Simulation summary

r2SCAN run on disilver sulfide (Ag₂S) (space group P2₁2₁2₁) finished: atomic volume = 18.3 Å³ per atom; vs measured: Ag2S (P21/c): volume 17.97 Å³/atom (diffraction)
HSE06 run on YbMnF₅ (ytterbium manganese fluoride) (space group C2/c) finished: calculated smallest direct gap = 2.32 eV
r2SCAN run on CaAl₂SiO₆ (space group C2/c) finished: elastic tensor component C46 = -7.7 GPa
r2SCAN run on Pd8Ga2Ge (space group Immm) finished: perceptual lightness L* = 83, CIELAB a* = 0.00, CIELAB b* (+ yellow, − blue) = 4, C* = 4
r2SCAN run on ScTaSbO₆ (space group P4₂nm) finished: calculated E_gap = 0.00 eV
r2SCAN run on Na₄Ti₅O₁₂ (sodium titanium oxide) (space group C2/m) finished: closest Ti–O contact distance = 1.72 Å, closest Na–O contact distance = 2.29 Å
r2SCAN run on Pt₆AlGe (platinum aluminum germanide) (space group P4/mmm) finished: average Bader charge of Pt = -0.50 e, average Bader charge of Al = 2.19 e, average Bader charge of Ge = 0.80 e
r2SCAN run on Ca₆Ag₅Si (calcium silver silicide) (space group Cmmm) finished: average Bader volume of Ca = 14.8 Å³, average Bader volume of Ag = 33.7 Å³, average Bader volume of Si = 37.8 Å³
HSE06 run on ZrCoBi intermetallic (space group F4̄3m) finished: calculated E_gap = 1.31 eV
r2SCAN run on MgAuZn intermetallic (space group P6₃/mmc) (remark: metallic, and in good metals electrons carry most of the heat) finished: Pugh's ratio B/G = 2.55, longitudinal acoustic velocity = 3.83 km s⁻¹, speed of sound (transverse waves) = 1.94 km s⁻¹, Debye sound velocity v_D = 2.18 km s⁻¹, Debye characteristic temperature = 252 K, κ_ph,min = 0.65 W/m·K
r2SCAN run on Ta₄Cr₉ intermetallic (space group R3̄m) finished: bulk modulus = 221 GPa
r2SCAN+rVV10 run on C₁₀H₆N₂O₄Se₂ (space group P2₁/c) finished: average Bader volume of C = 8.2 Å³, average Bader volume of H = 6.6 Å³, average Bader volume of O = 18.6 Å³, average Bader volume of N = 11.3 Å³, average Bader volume of Se = 27.7 Å³